## Hg₂ZnSSe₂ (P3m1)
Stillinger-Weber (force field) results
C44: 21.66 GPa
Poisson's ratio from the Hill-averaged bulk and shear moduli: 0.332
longitudinal sound speed in the polycrystalline material: 3.661 km/s
isotropic aggregate VS: 1.836 km/s
Debye temperature (elastic): 209.1 K

## Au2In2Sb (P-3m1), -1.5% uniaxial strain along [11-20]
hybrid DFT (HSE06) results
remark: doubtful: the k-mesh, or the interpolation on it, may be too coarse
elastic strain energy: -0.970 meV/atom
longitudinal stress in uniaxial tension (+) or compression (−): 0.511 GPa

## NiTa₂O₆ (P4₂/mnm)
hybrid DFT (HSE06) results
net magnetization: 0.22 Bohr magnetons per atom

## VMoN (Imma), on the lattice of TiMoN
DFT (r2SCAN) results
electrical resistivity at 300 K: 59.5 uOhm cm

## A15 W
EAM (force field) results
remark: without LO-TO splitting
highest-frequency Γ mode without LO–TO splitting: 183 1/cm

## L10 NiFe (P4/mmm)
DFT-PBEsol results
remark: doubtful
average band velocity magnitude at EF: 4.507 10⁵ m/s

## Hf₂V₂CN₃ (Cmmm)
PBEsol+DMFT results
long-time d-shell moment in the paramagnet (maximum over sites): 0.536 μ_B
highest instantaneous on-site magnetic moment of the d electrons: 1.838 μ_B
quasiparticle mass enhancement factor m*/mb: 1.650

## ZrZn₇ (Fm-3m)
PET-MAD-S 1.6 (machine-learned potential) results
ΔHf: -0.04 eV per atom

## Co₂AgSi₂ (P4/mbm)
MACE-MPA-0 (machine-learned potential) results
atomic volume: 12.3 Å3/atom

## Hg₂Ge₂P₃Sb (C2)
DFT (r2SCAN) results
remark: doubtful
atomic volume: 24.5 Å3/atom

## TiCu₄Al₃ (I4/mmm)
hybrid DFT (HSE06) results
remark: doubtful: it relaxed to a cell whose proportions differ from the given one's by over 8%
lowest zone-centre optic mode frequency (negative when imaginary): 94.47 1/cm

## Zn₂Pb₂SeS₃ (Pm)
hybrid DFT (HSE06) results
atomic volume: 25.1 Å3/atom

## Ba₃SiSe₅ (I4/mcm)
hybrid DFT (HSE06) results
effective mass of electrons: 0.49 m_e

## Bi₃AsSe₆ (R3m), -1% biaxial strain in the (0001) plane
rVV10 results
elastic strain energy: 1.480 meV/atom
average in-plane stress (tensile positive): -0.844 GPa

## Ga₅PAs₃Sb (R3m), +2.25% uniaxial strain along [11-20]
DFT-PBEsol results
unit-cell parameter c: 49.29 Å
ρ: 5.125 g/cm^3
mean nearest-neighbor separation: 2.442 Å
minimum first-shell coordination distance d_min of As: 2.435 Å
d_max from As to its first coordination shell: 2.485 Å
avg. transverse strain εT: -0.568 %

## HfSi₃C₄ (Amm2)
LC-ωPBE results
calculated electronic band gap: 6.75 eV

## IF (Cmcm)
PET-MAD-S 1.6+D3(BJ) (machine-learned potential) results
remark: doubtful: it relaxed to a cell whose proportions differ from the given one's by over 8%
Γ-point frequency of the computational cell's topmost phonon branch: 426.2 1/cm

## chalcopyrite ZnGeP₂ (I-42d)
evGW@r²SCAN results
calculated electronic band gap: 2.07 eV
expt.: band gap = 2.0 eV (single crystal, absorption edge and electroreflectance)

## ordered Ga₀.₇₅Al₀.₂₅N (I-42m), +1.2% biaxial strain in the (001) plane
DFT (r2SCAN) results
calculated min. direct gap: 2.670 eV
expt.: Ga0.75Al0.25N (alloy, P63mc): band gap = 3.95 eV (film, 106 nm, 300 K, spectroscopic ellipsometry)

## MgIn₂Te₄ (P-42m)
PET-MAD-S 1.6 (machine-learned potential) results
C44: 18.85 GPa
Poisson's ratio from the Hill-averaged bulk and shear moduli: 0.274
longitudinal sound speed in the polycrystalline material: 3.042 km/s
isotropic aggregate VS: 1.697 km/s
Debye temperature (elastic): 170.4 K

## ordered Ta₀.₂₅Nb₀.₇₅Mo (Pmm2)
DFT (r2SCAN) results
atomic volume: 17.0 Å3/atom

## Ba₆InGaO₁₀ (I-42m)
DFT-PBEsol results
remark: doubtful: the cell and its end members may not have kept one structure
ΔE_mix vs. I4/mcm Ba₃GaO₅ and I4/mcm Ba₃InO₅: 7.598 meV/atom

## RuGe₂ (C2/m)
DFT (r2SCAN) results
minimum first-shell coordination distance d_min of Ge: 2.412 Å
d_max from Ge to its first coordination shell: 3.336 Å

## AuGeTe4 (C2/m), +1.2% biaxial strain in the (010) plane
DFT (r2SCAN) results
density of states N(E) averaged over approximately EF ± 0.2 eV: 0.482 states/eV per atom
elastic strain energy: 1.221 meV/atom
average in-plane stress (tensile positive): 0.535 GPa